Calculated properties

Formula  Symmetry  System  Theory  Remark  Result  experiment
Al$_2$GaSbAs$_2$  P1  -  TPSS  -  ΔH$_f$ -0.31 eV per atom  -
B$_7$NP$_6$  I$\bar{4}$m2  -3.6% [001] uniaxial strain, lateral dimensions fixed  GFN1-xTB (tight binding)  -  calculated minimum vertical band gap 1.979 eV  -
Fe$_3$PdP  Pm$\bar{3}$m  -  DFT-PBEsol  -  calculated band-gap energy 0.00 eV  -
Cu$_2$Ag  P4/nmm  at the lattice parameters of Cu$_2$Sn  DFT-r2SCAN  -  calculated band-gap energy 0.00 eV  -
CeCuSi  P6$_3$/mmc  -  DFT-PBEsol  -  net magnetic moment μ 0.30 μ_B/atom  net moment = 0.4 μB/atom (roughly, extrapolated to zero field, at 4.2 K, by high-field magnetisation, on a powder)
Au$_2$CrO$_2$  P$\bar{3}$m1  biaxially strained by -1% in the (0001) plane  DFT-PBEsol  doubtful: the k-mesh, or the interpolation on it, may be too coarse  net magnetic moment μ 0.54 μ_B/atom  -
WV$_3$C$_4$  Pmm2  -  DFT-HSE06  -  average DOS within approximately ±0.2 eV of the Fermi level 0.513 states/eV per atom  -
CsRbHCl  R3m  biaxially strained by -0.8% in the (0001) plane  DFT-HSE06  -  minimum optical phonon frequency ω$_{min}$ at the Γ point (imaginary modes negative) 47.85 1/cm  -
MgLaCu2Al  I-4m2  -  DFT-PBEsol  -  bulk modulus B 75 GPa  -
CaNiCuSi$_2$  I$\bar{4}$m2  -  HSE12s  -  volume 15.7 A^3/atom  -
Pb2Sn2SeS2Te  Cm  -  DFT-HSE06  -  mass density 6.703 g cm⁻³; mean nearest-neighbour distance 2.843 angstrom; lattice parameter a 14.29 angstrom; unit-cell edge length b 4.290 angstrom; c-axis length 7.584 angstrom; conventional-cell β 100.5 deg  -
ScSb3Se4S2  Pm  -  MACE-MPA-0+D3(BJ) (machine-learned potential)  -  ΔH$_f$ -0.69 eV per atom  -
HfRh$_2$Co  P4/mmm  -  TASK  -  net magnetic moment μ 0.61 μ_B/atom  -
In$_3$Al$_4$SbAs$_6$  Cm  -  DFT-HSE06  -  orientationally averaged effective hole mass (harmonic average) 0.314 m_0  -
3R delafossite YCuO$_2$  -  +1% uniaxial deformation along [11$\bar{2}$0]  DFT-PBEsol  -  energy difference ΔE with respect to the unstrained lattice 0.689 meV per atom; applied uniaxial stress (σ > 0 for tension) 1.464 GPa  -
D03 triiron silicide  -  -2.4% uniaxial deformation along [001]  DFT-r2SCAN  -  volume 11.1 A^3/atom  unstrained Fe3Si (Fm-3m): volume = 11.34 Å³/atom (diffraction)
LiIrS$_2$  R$\bar{3}$m  -  DFT-r2SCAN  doubtful: two programs disagree under PBEsol  static ε$_r$ 39.0  -
SrIn$_2$I$_4$  C2/m  -  DFT-r2SCAN  without LO-TO splitting  highest phonon wavenumber at q = 0 (without LO–TO splitting) 131 1/cm  -
Au$_2$HgPbTe$_4$  I$\bar{4}$2m  -  DFT-HSE06  -  volume 34.0 A^3/atom  -
TiOsAl$_2$  F$\bar{4}$3m  -  DFT-PBEsol  -  ΔH$_f$ -0.51 eV per atom  -
ordered In$_{0.25}$Ga$_{0.25}$Al$_{0.5}$N  R$\bar{3}$m  -  DFT-PBEsol  without LO-TO splitting  highest phonon wavenumber at q = 0 (without LO–TO splitting) 718 1/cm  -
Y$_3$PSe$_2$  P$\bar{3}$m1  -  DFT-PBEsol  without LO-TO splitting  highest phonon wavenumber at q = 0 (without LO–TO splitting) 311 1/cm  -
Ba$_2$InO$_3$Br  P4/nmm  biaxially strained by +2% in the (001) plane  DFT-PBEsol  -  volume 20.0 A^3/atom  -
pyrite-type SiAs2  Pa-3  -  DFT-PBEsol  -  volume 18.3 A^3/atom  volume = 18.21 Å³/atom (diffraction)